DFT (r2SCAN) run on YbCuGe in P63/mmc finished: cell volume per atom = 19.1 Å³ per atom; vs measured: YbCuGe (P63mc): volume 18.04 Å³/atom (diffraction)
DFT (r2SCAN) run on TiMoB8 in Pmmm finished: cell volume per atom = 8.5 Å³ per atom
DFT (r2SCAN) run on Ca2Fe2RuO8 in C2 finished: cell volume per atom = 12.3 Å³ per atom
DFT-PBE run on K2Cu2ZrS4 in P42/mcm finished: cell volume per atom = 23.9 Å³ per atom
r²SCAN+rVV10 run on PbC6ClF in P1 finished: cell volume per atom = 14.1 Å³ per atom
DFT (r2SCAN) run on LiCaAs in P63/mmc finished: cell volume per atom = 20.7 Å³ per atom
DFT (r2SCAN) run on NiZn2Ga2 in Pn-3m finished: cell volume per atom = 16.5 Å³ per atom
DFT-PBEsol run on Ta2Nb3VN3 in Cm finished: cell volume per atom = 12.7 Å³ per atom
DFT (r2SCAN) run on Be3Ti5Ta2N9 in R3m finished: cell volume per atom = 9.0 Å³ per atom
DFT (r2SCAN) run on Fe4BN5 in I-4 finished: cell volume per atom = 9.7 Å³ per atom
hybrid DFT (HSE06) run on Cs2IBr in P4/mmm finished: cell volume per atom = 45.9 Å³ per atom
r²SCAN+U run on CsMnHP3O10 in C2 finished: cell volume per atom = 14.7 Å³ per atom; vs measured: volume 14.49 Å³/atom (diffraction)
r²SCAN+U run on MnMo2O4 in P2/m finished: cell volume per atom = 12.3 Å³ per atom
DFT (r2SCAN) run on LaPtCd2 in Cmcm finished: cell volume per atom = 23.3 Å³ per atom
r²SCAN+rVV10 run on Rb3PSe4 in I-43m finished: cell volume per atom = 33.5 Å³ per atom
DFT (r2SCAN) run on Cs3AgSe2 in R-3c finished: cell volume per atom = 45.2 Å³ per atom
DFT (r2SCAN) run on ThFeB4 in P4/mmm finished: cell volume per atom = 10.6 Å³ per atom
DFT (r2SCAN) run on CsFeH3 in Pm-3m finished: cell volume per atom = 13.9 Å³ per atom
DFT (r2SCAN) run on Na5InS4 in P21/m finished: cell volume per atom = 23.2 Å³ per atom
r²SCAN+U run on BaFeTeO6 in C2 finished: cell volume per atom = 14.9 Å³ per atom
r²SCAN+rVV10 run on ZnGa2Se4 in P-42m finished: cell volume per atom = 23.6 Å³ per atom
DFT-PBE run on HgMnO3 in R-3c finished: cell volume per atom = 10.9 Å³ per atom
DFT (r2SCAN) run on LiF in P42/mnm finished: cell volume per atom = 10.3 Å³ per atom; vs measured: LiF (Fm-3m): volume 8.17 Å³/atom (diffraction)
DFT-PBE run on PrOs2B2 in Fddd finished: cell volume per atom = 15.4 Å³ per atom
r²SCAN+U run on CoB2O3F2 in Cm finished: cell volume per atom = 9.8 Å³ per atom
DFT-PBE run on Co2MnO5 in C2/c finished: cell volume per atom = 9.1 Å³ per atom
r²SCAN+U run on Ca3FeO4 in R-3m finished: cell volume per atom = 12.7 Å³ per atom
r²SCAN+U run on Zn4FeO5 in Aem2 finished: cell volume per atom = 12.4 Å³ per atom
r²SCAN+D3 run on α-Sb2O3 finished: cell volume per atom = 17.2 Å³ per atom; vs measured: volume 17.10 Å³/atom (diffraction)
DFT-PBE run on alpha-GaN finished: cell volume per atom = 11.8 Å³ per atom; vs measured: volume 11.52 Å³/atom (diffraction)
DFT (r2SCAN) run on spinel Y2MgS4 in Fd-3m finished: cell volume per atom = 24.7 Å³ per atom
DFT (r2SCAN) run on Zr6FeBi2 in P-62m finished: cell volume per atom = 22.3 Å³ per atom